Q: What does r²SCAN+D4 give for C₁₈H₄F₄N₄Te₄ in P1̄, no. 2?
A: The calculated lowest direct band-gap energy E_dir is 1.292 eV.

Measurements on Ca3GeO (Imma) find an optical gap of 0.8 eV (from a Tauc plot for a direct gap, at room temperature, by diffuse reflectance, on a pressed powder).
Task: estimate the r2SCAN result for Ca3GeO in Imma (+1% uniaxial strain along [100]).
Answer: calculated lowest direct band-gap energy E_dir 0.362 eV

As measured, unstrained In2O3 (cubic bixbyite, Ia-3) has a band gap of 2.7 eV (single crystal, photoemission).
Q: What does HSE06 give for indium(III) oxide in Cmc2₁, no. 36 (-1.5% biaxial strain in the (001) plane)?
A: The calculated lowest direct band-gap energy E_dir is 2.770 eV, the energy relative to the unstrained structure is 3.023 meV per atom and the half-trace of the in-plane stress tensor (compression negative) is -1.617 GPa.

Q: What does HSEsol give for an atomically thin sheet of Ga₂TeSe?
A: The calculated lowest direct band-gap energy E_dir is 2.060 eV.

Task: estimate the r²SCAN+D3(BJ) result for LuInS₃ in Cmc2₁, no. 36.
Answer: calculated lowest direct band-gap energy E_dir 2.335 eV

Task: estimate the MN15-L result for Ba₂HfOS₃ in Immm, no. 71 (+0.5% biaxial strain in the (001) plane).
Answer: calculated lowest direct band-gap energy E_dir 2.197 eV

Q: What does HSE06+D3(BJ) give for C₂H₆Cd in P2₁/c, no. 14?
A: The calculated lowest direct band-gap energy E_dir is 4.889 eV and the m_h* (harmonic average over directions) is 1.319 m₀.

Q: What does HSE06 give for magnesium tetraboride in Pnma, no. 62 (+1.2% biaxial strain in the (100) plane)?
A: The calculated lowest direct band-gap energy E_dir is 1.196 eV, the m_h* (harmonic average over directions) is 0.312 m₀, the energy relative to the unstrained structure is 2.801 meV per atom and the half-trace of the in-plane stress tensor (compression negative) is 4.303 GPa.

Q: What does AM05 give for Cd3Al2P4 in C2/c?
A: The calculated lowest direct band-gap energy E_dir is 1.146 eV.

Q: What does HSE06 give for K2MgIBr3 in Immm (at 1.5 GPa)?
A: The calculated lowest direct band-gap energy E_dir is 4.964 eV.

Q: What does PBEsol give for Zn₂Ti₂SnO₈ in C2/m, no. 12?
A: The calculated lowest direct band-gap energy E_dir is 2.495 eV.

Q: What does DD-r²SCANH give for AlSeCl in Pmmn, no. 59?
A: The calculated lowest direct band-gap energy E_dir is 3.000 eV.

Task: estimate the evGW0@PBEsol result for Tl₅Br₄I in C2/m, no. 12 (+1.5% biaxial strain in the (001) plane).
Answer: calculated lowest direct band-gap energy E_dir 3.279 eV

Task: estimate the B1WC result for BeHg₄Se₅ in I4̄, no. 82 (+0.8% biaxial strain in the (100) plane) (remark: doubtful: the gap is so narrow that the bands may be crossed or inverted).
Answer: calculated lowest direct band-gap energy E_dir 0.092 eV

Q: What does HSE06 give for C₁₃H₁₁Br₂N₂Sb in Cm, no. 8 (+1.6% biaxial strain in the (001) plane, other dimensions held)?
A: The calculated lowest direct band-gap energy E_dir is 3.002 eV, the energy relative to the unstrained structure is 0.195 meV per atom and the half-trace of the in-plane stress tensor (compression negative) is 0.148 GPa.

Task: estimate the HSE06+D3 result for C₁₈H₁₂N₄ in P1̄, no. 2 (at 1 GPa).
Answer: calculated lowest direct band-gap energy E_dir 2.214 eV

Task: estimate the HISS result for HfZrPtS6 in Cm.
Answer: calculated lowest direct band-gap energy E_dir 2.276 eV

As measured, Ba2MgMoO6 (Fm-3m) has a band gap of 2.7 eV (powder, diffuse reflectance).
Q: What does HSE06 give for Ba2MgMoO6 in Fm-3m?
A: The calculated lowest direct band-gap energy E_dir is 3.618 eV and the median optical transition energy is 9.846 eV.

Experimentally, MgTe (F-43m) has a band gap of 3.5 eV (quoted in the Experimental column of Table 1).
Q: What does HLE17 give for NiAs-type magnesium telluride?
A: The calculated lowest direct band-gap energy E_dir is 2.513 eV.

Task: estimate the DD-RSH-CAM result for Rb₂ZrBr₅Cl in I4mm, no. 107.
Answer: calculated lowest direct band-gap energy E_dir 5.492 eV

Task: estimate the HSE06 result for GeAs2Te4 in R-3m.
Answer: calculated lowest direct band-gap energy E_dir 0.519 eV

Q: What does HSE06 give for LiZn2AlSe4 in I-4?
A: The calculated lowest direct band-gap energy E_dir is 3.024 eV, the m_h* (harmonic average over directions) is 0.431 m₀, the G_Hill is 24.77 GPa, the isotropic Young's modulus in the Voigt–Reuss–Hill (VRH) scheme is 64.12 GPa, the single-crystal elastic constant C11 is 72.74 GPa and the single-crystal elastic constant C12 is 42.10 GPa.

Q: What does HSE06 give for RbBrCl₂ in R3̄m, no. 166 (+1% biaxial strain in the (0001) plane)?
A: The calculated lowest direct band-gap energy E_dir is 4.064 eV, the energy relative to the unstrained structure is 0.259 meV per atom and the half-trace of the in-plane stress tensor (compression negative) is 0.206 GPa.

Q: What does PBEsol give for Cd₂HgS₂Te in Cm, no. 8 (at 2 GPa) (remark: doubtful: the gap is so narrow that the bands may be crossed or inverted)?
A: The calculated lowest direct band-gap energy E_dir is 0.124 eV.